Calculated properties

1. Hf2Zr3N4 [P-3m1, No. 164], (10-10) surface, 11.1 Å film: HSE06 computed band gap 0.00 eV
2. AuGaSe2 [I-42m, No. 121], (101) surface, 10.3 Å film: HSE06 computed band gap 2.57 eV
3. NaCl-type SrO: SCAN computed band gap 3.73 eV; vs experiment: band gap 5.7 eV
4. FeCo4Pt5 [Pmmm, No. 47], (110) surface, 8.6 Å film: HSE06 computed band gap 0.00 eV
5. Sc5Pt4Sn [P4/mmm, No. 123]: HSE06 computed band gap 0.00 eV
6. Sr2AgAl [P21/m, No. 11], (010) surface, 9.3 Å film: PBEsol computed band gap 0.00 eV
7. TaNb3Cr3 [P6mm]: HISS computed band gap 0.00 eV
8. TaNb2Al9 [C2/m, No. 12]: LDA computed band gap 0.00 eV
9. RaBiO2I [Cmcm, No. 63], (100) surface, 12.3 Å film: HISS computed band gap 2.73 eV
10. Pt2GaSi [P21/m], (001) surface, 18.7 Å film: HSE06 computed band gap 0.00 eV
11. Ti5Pd [P4/mmm, No. 123], (110) surface, 8.2 Å film: HSE06 computed band gap 0.00 eV
12. Fe3Ir, (100) slab, about 8 Å thick ({0001} on the underlying hexagonal axes), with Ru for the outermost Fe: HSE06 computed band gap 0.00 eV
13. MnHgTe2 [R-3m], (11-20) surface, 7.6 Å film: PBEsol computed band gap 0.00 eV
14. TiCuGeSi [P4/nmm, No. 129], (100) surface, 7.2 Å film: PBEsol computed band gap 0.00 eV
15. IrPd2Sn4, (10-11) film, about 11 Å thick (on the ordered crystal's own axes), with Ga for the outermost Sn: HSE06 computed band gap 0.00 eV
16. TiMoSe4 [Cm, No. 8], 2D slab, 4 layers: HSE06+D3(BJ) computed band gap 0.00 eV